InGa2P3 (space group I-4m2, #119), -1.2% axial strain in the [100] direction by HSE06@PBE -> computed minimum direct energy gap 1.929 eV
Cs2PbSnCl6 (space group P4/mmm) by DFT (PBE) (remark: without LO-TO splitting) -> ω_max(Γ) 226 cm⁻¹
magnesium germanium nitride (space group R3m, #160), 10 GPa by DFT (PBE) -> atomic volume 11.5 Å³ per atom
Pb3Ge (space group C2/m, #12) by r2SCAN meta-GGA -> average DOS within approximately ±0.2 eV of the Fermi level 0.512 states/eV per atom
Co4Pd (space group Cmcm, #63) by DFT (PBE) -> d_max from Co to its first coordination shell 2.974 Å
calcium trisulfide (space group Pmm2, #25), 0.5 GPa by LAK -> computed bandgap energy 0.00 eV
HgSnSe3 (space group P3m1, #156), +1.2% axial strain in the [11-20] direction by PBE+D3(BJ) -> unit cell dimension a 3.984 Å, lattice parameter c 9.127 Å, D_calc 7.304 g/cc, average distance from each atom to its closest neighbor 2.723 Å, smallest first-neighbour distance of tin 2.744 Å, d_max from Sn to its first coordination shell 2.856 Å
double perovskite LiBa2ReO6 by DFT (PBEsol) -> Poisson's ratio from the Hill-averaged bulk and shear moduli 0.280, polycrystalline longitudinal sound velocity 4.740 km s⁻¹, transverse wave speed c_T in a polycrystalline solid 2.622 km s⁻¹, Debye temperature from elastic constants 369.3 K
layered hexagonal aluminium nitride, initially P63/mmc by LDA (VWN) -> computed minimum direct energy gap 3.415 eV; vs experimental value: AlN (F-43m): smallest direct gap = 5.93 eV (film, spectroscopic ellipsometry)
t-elemental selenium, -2.25% axial strain in the [11-20] direction by PBE+D3(BJ) -> atomic volume 24.1 Å³ per atom; vs experimental value: unstrained Se (P3121): volume = 27.26 Å³/atom (diffraction)
GeBi2Sb2Te7 (space group P3m1, #156) by PBE0@PBE (remark: doubtful: the step to a band edge, which was taken from another method's bands, may not hold here) -> computed bandgap energy 0.89 eV
6H-carborundum, +2% (0001) biaxial strain, out-of-plane dimension fixed by DFT (PBEsol) -> computed bandgap energy 1.82 eV; vs experimental value: unstrained SiC (6H, P63mc): band gap = 3.0 eV (298 K)